{"formula": "distorted-rutile NbO2", "sg": "I41/a", "xc": "vdW-DF2", "average volume per atom [Å^3/atom]": 12.6, "experiment": "volume = 11.69 Å³/atom (diffraction)"}